1. MnO (space group R$\bar{3}$m), -3.6% biaxial strain in the (0001) plane: PBEsol+U theoretical band-gap energy 2.01 eV; vs experiment: unstrained MnO (Fm-3m): band gap 3.6 eV (298 K)
2. CuInTe$_{2}$ (space group R3m): GGA-PBEsol near-Fermi-level density of states (DOS, window half-width ≈ 0.2 eV) 0.135 states/eV per atom, Voigt–Reuss–Hill shear modulus 17.68 GPa, E$_{VRH}$ 47.37 GPa, total energy with respect to the I$\bar{4}$2d structure 43.37 meV/atom, Poisson's ratio ν$_{H}$ in the Hill approximation 0.340, longitudinal wave speed c$_{L}$ in a polycrystal 3.454 km s⁻¹; vs experiment: CuInTe2 (I-42d): longitudinal speed of sound 3.516 km/s (polycrystal, 295 K, ultrasonic pulse-echo); CuInTe2 (chalcopyrite, I-42d): Young's modulus 64 GPa (ultrasound); CuInTe2 (I-42d): Poisson's ratio 0.313
3. alpha-CuGaO$_{2}$, +0.75% uniaxial strain along [11-20]: r²SCAN m$_{e}$* 0.48 mₑ
4. WTiSSe$_{3}$ (space group C2/m), at 2 GPa: LDA theoretical band-gap energy 0.00 eV
5. La$_{5}$As$_{4}$Bi (space group I4/mmm), -1% uniaxial strain along [110]: r²SCAN mean transverse normal strain 0.133 %
6. K$_{2}$MnCl$_{4}$Br$_{2}$ (space group I4/mmm), +1.2% uniaxial strain along [001]: LDA (remark: doubtful) m$_{h}$* (harmonic average over directions) 1.189 mₑ
7. CO2 (space group R-3c), at 3 GPa: rVV10 volume 11.8 A^3/atom; vs experiment: CO2 (Pa-3) at ambient pressure: volume 14.82 Å³/atom (150 K, diffraction)
8. Fe$_{2}$PdAl$_{2}$B$_{2}$ (space group Cmmm), -2.4% biaxial strain in the (001) plane: LDA total magnetic moment per atom 0.25 μB per atom
9. AgZn$_{5}$ (space group P$\bar{6}$2m): GGA-PBEsol near-Fermi-level density of states (DOS, window half-width ≈ 0.2 eV) 0.156 states/eV per atom, Voigt–Reuss–Hill shear modulus 52.00 GPa, E$_{VRH}$ 133.6 GPa, elastic constant C$_{11}$ 164.4 GPa, elastic constant C$_{13}$ 80.12 GPa, elastic constant C$_{33}$ 166.7 GPa
10. Y$_{3}$TiCo$_{8}$ (space group R3m): optB88-vdW (remark: doubtful: it includes the strain energy of another functional's geometry) enthalpy of formation -0.24 eV/atom
11. Zr$_{4}$ZnCdC (space group P$\bar{1}$): HSE06 enthalpy of formation -0.43 eV/atom
12. KHBr$_{2}$ (space group R$\bar{3}$m): GGA-PBEsol (remark: without LO-TO splitting) top zone-centre optical mode 975 cm⁻¹
13. Ca$_{5}$P$_{8}$ (space group C2/m), -1% biaxial strain in the (001) plane: r²SCAN volume 22.2 A^3/atom
14. MoCo$_{2}$Al (space group Fm$\bar{3}$m): EAM (force field) bulk modulus 137 GPa
15. Sn$_{3}$CuAu$_{2}$ (space group R$\bar{3}$c): GGA-PBEsol near-Fermi-level density of states (DOS, window half-width ≈ 0.4 eV) 0.352 states/eV per atom
16. RbCl$_{2}$ (space group I4/mmm): HISS volume 38.8 A^3/atom
17. Hf$_{2}$ZrWNi$_{2}$Si$_{6}$ (space group Cm): MS0 theoretical band-gap energy 0.00 eV
18. Ta$_{2}$Ru$_{7}$Co (space group P3m1): PET-OMat-S (machine-learned potential) enthalpy of formation 0.07 eV/atom
19. Nb$_{2}$TaVGe$_{2}$ (space group Immm): HSE06 near-Fermi-level density of states (DOS, window half-width ≈ 0.2 eV) 0.446 states/eV per atom, Voigt–Reuss–Hill shear modulus 80.98 GPa, E$_{VRH}$ 213.6 GPa, Poisson's ratio ν$_{H}$ in the Hill approximation 0.319, longitudinal wave speed c$_{L}$ in a polycrystal 5.607 km s⁻¹, S-wave velocity of the polycrystalline material 2.892 km s⁻¹
20. InF$_{3}$ (space group R$\bar{3}$c): r²SCAN average nearest-neighbor distance 2.083 Å, d$_{min}$(F–first shell) 2.083 Å, d$_{max}$ from F to its first coordination shell 2.083 Å
21. Ga$_{3}$NAs$_{2}$ (space group I$\bar{4}$m2): HSE06 theoretical band-gap energy 0.27 eV
22. InAl$_{7}$As$_{7}$Bi (space group Cm): HSE06 theoretical band-gap energy 1.41 eV
23. TiAu$_{4}$ (space group I4/m), -3% uniaxial strain along [110]: r²SCAN lattice parameter c 4.073 Å, D$_{calc}$ 16.47 g/cm3, average nearest-neighbor distance 2.814 Å, d$_{min}$(Au–first shell) 2.802 Å, d$_{max}$ from Au to its first coordination shell 3.023 Å, mean transverse normal strain 1.237 %; vs experiment: unstrained TiAu4 (D1a, I4/m): a = 6.46, c = 3.975 Å
24. Lu$_{2}$Re$_{2}$C$_{3}$ (space group C2/m): r²SCAN mean distance between the rhenium site and the 4 closest atoms 2.068 Å
25. HfMo$_{5}$ (space group Cmmm): vdW-DF3-opt1 volume 16.1 A^3/atom
26. CuY2PSe2 (space group I-4m2): HISS theoretical minimum direct band gap 2.490 eV
27. MnFe$_{3}$Ni$_{8}$ (space group Fmmm), +4.5% shear strain between [001] and [010]: HSE06 near-Fermi-level density of states (DOS, window half-width ≈ 0.4 eV) 0.263 states/eV per atom, near-E$_{F}$ spin polarization -18.65 %, largest atomic spin magnetic moment 3.820 μB
28. W$_{2}$B (space group I4/mcm), at 9 GPa: HSE06 volume 11.9 A^3/atom; vs experiment: W2B (I4/mcm) at ambient pressure: volume 12.26 Å³/atom (diffraction)
29. AgBC4N4 (space group P-43m), at 3 GPa: vdW-DF-cx (remark: doubtful) m$_{h}$* (harmonic average over directions) 3.229 mₑ
30. ordered ScTi$_{3}$As$_{0.5}$P$_{1.5}$ (space group Amm2): PBEsol+DMFT maximum dynamically screened moment of a d shell in the paramagnetic state 0.232 μB, largest instantaneous d-shell magnetic moment 1.653 μB, quasi-particle mass in units of the bare band mass 1.226
31. AlOCl, nanosheet: GGA-PBEsol theoretical minimum direct band gap 6.139 eV
32. Cu2ZnSiTe4 (space group Ama2): r²SCAN strong optical absorption onset E$_{onset}$ at 10 μm⁻¹ 1.389 eV, reflectivity R(λ = 589 nm) 33.39 %, 589 nm refractive index 3.560, extinction coefficient k at 589 nm 0.765, 193 nm refractive index 1.730, extinction coefficient k at 193 nm 2.237